Compound & Symmetry & System & Functional & Remark & Result & measured \\
\hline
trigonal Tl$_3$ClBr$_2$ & P$\bar{3}$m1, trigonal & - & DFT (PBEsol) & - & low-frequency dielectric constant 19.3 & - \\
tetragonal MgCd$_2$S$_2$Se & I4mm, tetragonal & - & hybrid DFT (HSE06) & - & calculated band gap 1.02 eV & - \\
monoclinic Fe$_3$Mn$_2$Pt$_4$Ni$_3$ & P2/m, monoclinic & - & DFT (PBEsol) & doubtful & net magnetization 1.00 Bohr magnetons per atom & - \\
Mo5Ru3Ni2 & Cm & - & r2SCAN+rVV10 & - & DOS within ~0.2 eV of E$_F$ 0.891 states/eV per atom & - \\
rhombohedral Sc$_4$Se$_3$Te$_3$ & R$\bar{3}$m, rhombohedral & +0.75% (0001) biaxial strain & HSE06+D3 & - & calculated smallest direct gap 2.006 eV; total energy per atom referenced to zero strain 0.901 meV/atom; mean in-plane stress σ$_∥$ (positive = tensile) 0.753 GPa & - \\
monoclinic C$_2$H$_6$Zn & P2$_1$/c, monoclinic & - & r2SCAN+D3(BJ) & - & electron effective mass m* 0.85 m_e & - \\
tetragonal Cu$_2$AuGaSe$_4$ & I$\bar{4}$2m, tetragonal & - & PET-MAD-S 1.6 (machine-learned potential) & - & volume 22.3 Å^3/atom & - \\
triclinic IAtCl$_2$ & P$\bar{1}$, triclinic & under 0.5 GPa pressure & HSE06+D3 & - & calculated smallest direct gap 1.409 eV & - \\
monoclinic europium orthotantalate & C2/c, monoclinic & - & DFT (PBEsol) & - & volume 12.6 Å^3/atom & - \\
TaNb2MoW12 & Fmmm & at 4 GPa & DFT (r2SCAN) & - & DOS within ~0.4 eV of E$_F$ 0.397 states/eV per atom & - \\
tetragonal Ti$_3$Pd$_5$ & P4/mmm, tetragonal & under 15 GPa pressure & DFT (r2SCAN) & - & unit cell dimension a 3.196 Å; lattice parameter c 11.20 Å; crystallographic density D$_x$ 9.814 g/cc; mean nearest-neighbour (NN) spacing 2.604 Å; shortest Ti–neighbor distance in the first coordination shell 2.557 Å; maximum distance from Ti to its first-shell neighbors 3.196 Å & Ti3Pd5 (tetragonal tP8, P4/mmm) at ambient pressure: a = 3.263, c = 11.436 Å \\
tetragonal SrRuO$_3$ & I4/mcm, tetragonal & - & hybrid DFT (HSE06) & - & net magnetization 0.40 Bohr magnetons per atom & SrRuO3 (orthorhombic perovskite, Pnma): saturation moment per atom = 0.28 μB \\
CsSrBi & P4/nmm & - & PET-OMat-S (machine-learned potential) & - & B$_0$ 13 GPa & - \\
BaZrO3 & R-3 & - & hybrid DFT (HSE06) & - & calculated smallest direct gap 6.083 eV; G$_{VRH}$ 43.05 GPa; Hill Young's modulus E$_H$ 113.9 GPa; elastic stiffness coefficient c$_{11}$ 210.3 GPa; elastic stiffness coefficient c$_{12}$ 109.0 GPa; elastic stiffness coefficient c$_{13}$ 60.17 GPa & BaZrO3 (Pm-3m): shear modulus = 103 GPa, Young's modulus = 243 GPa; BaZrO3 (cubic perovskite, Pm-3m): smallest direct gap = 4.89 eV (UV-visible transmittance) \\
orthorhombic HfO$_3$ & Cmcm, orthorhombic & +0.5% (010) biaxial strain & rev-vdW-DF2 & - & median ħω of optical transitions 9.078 eV; total energy per atom referenced to zero strain 0.473 meV/atom; mean in-plane stress σ$_∥$ (positive = tensile) 1.621 GPa & - \\
orthorhombic Ba$_2$In$_2$O$_5$ & Ima2, orthorhombic & uniaxial strain ε = +1% along [010] & DFT (r2SCAN) & - & volume 17.1 Å^3/atom & unstrained Ba2In2O5 (Ima2): volume = 16.97 Å³/atom (diffraction) \\
cubic Ti$_7$Te & Fm$\bar{3}$m, cubic & - & BEEF-vdW & - & volume 17.5 Å^3/atom & - \\
tetragonal WCo$_2$Ni & P4/mmm, tetragonal & - & PBEsol+DMFT & - & maximum long-time d-shell magnetic moment in the paramagnetic phase 0.080 μB; instantaneous d-shell moment (maximum over sites) 1.447 μB; quasi-particle mass in units of the bare band mass 1.248 & - \\
triclinic C$_{10}$H$_6$Te$_2$ & P$\bar{1}$, triclinic & -2.4% (001) biaxial strain & HSE06+D3 & - & calculated smallest direct gap 2.827 eV; reciprocal of the direction-averaged inverse hole effective mass 1.655 m_e & - \\
hexagonal W$_2$Zr$_3$N$_5$ & P$\bar{6}$m2, hexagonal & - & DFT (r2SCAN) & - & volume 11.4 Å^3/atom & - \\
tetragonal Ca$_6$SiGeO$_2$ & P4/mmm, tetragonal & - & DFT (r2SCAN) & - & volume 20.9 Å^3/atom & - \\
monoclinic Al$_2$W$_2$O$_7$ & C2/m, monoclinic & under 10 GPa pressure & DFT (PBEsol) & - & DOS within ~0.4 eV of E$_F$ 0.143 states/eV per atom & - \\
hexagonal Pd$_2$Si$_3$ & P6$_3$/mmc, hexagonal & at the lattice parameters of Pd$_2$Ge$_3$ & PET-OMAD-S (machine-learned potential) & - & B$_0$ 89 GPa & - \\
rhombohedral ZnMn$_2$TiO$_6$ & R3, rhombohedral & +0.75% (0001) biaxial strain & hybrid DFT (HSE06) & - & reciprocal of the direction-averaged inverse hole effective mass 2.992 m_e; maximum spin magnetic moment on a single atom 4.331 μB; total energy per atom referenced to zero strain 1.403 meV/atom; mean in-plane stress σ$_∥$ (positive = tensile) 2.923 GPa & - \\